Sc3GaO in Pm-3m, No. 221
functional: r²SCAN
cell volume per atom: 16.3 Å3/atom

Cu2CdSiS4 in Pmn21, +1.5% biaxial strain in the (010) plane, other dimensions held
functional: r²SCAN
elastic strain energy: 4.627 meV atom⁻¹
average in-plane normal stress (+ tensile, − compressive): 2.676 GPa

ilmenite-type calcium stannate
functional: HSE
lattice parameter a: 5.500 angstrom
c-axis length: 15.36 angstrom
mass per unit volume: 5.120 g/cm^3
average nearest-neighbor distance ⟨dNN⟩: 2.101 angstrom
shortest Ca–neighbor distance in the first coordination shell: 2.295 angstrom
maximum distance from Ca to its first-shell neighbors: 2.470 angstrom
measured: a = 5.487, c = 15.287 Å (diffraction); CaSnO3 (perovskite type, Pnma): density 5.572 g/cm³ (X-ray cell volume)

O (oxygen) in P41212, No. 92
functional: BEEF-vdW
cell volume per atom: 18.8 Å3/atom

Li2BaPH in Cmcm, No. 63
functional: SevenNet-0 (machine-learned potential)
lowest optical phonon frequency at Γ (imaginary shown as negative): 55.66 1/cm

Cu3IrZn8 in Pm-3m, No. 221
functional: HSE
remark: without LO-TO splitting
ω_max(Γ): 204 1/cm

ordered W0.75Mo0.25O3 in I4mm, No. 107, uniaxial [100] strain of -1.2%
functional: r²SCAN
c-axis length: 8.024 angstrom
mass per unit volume: 6.243 g/cm^3
average nearest-neighbor distance ⟨dNN⟩: 1.813 angstrom
shortest Mo–neighbor distance in the first coordination shell: 1.718 angstrom
maximum distance from Mo to its first-shell neighbors: 1.897 angstrom
mean lateral strain ε_lat: 0.305 %

PdS in P63/mmc
functional: GGA-PBEsol
remark: doubtful: the cell is unstable against strain in DFT
second-order elastic constant C11: 151.3 GPa
second-order elastic constant C12: 157.6 GPa
second-order elastic constant C13: 124.7 GPa
second-order elastic constant C33: 228.3 GPa
second-order elastic constant C44: 1.71 GPa
isotropic shear modulus μ (Hill approximation): 7.54 GPa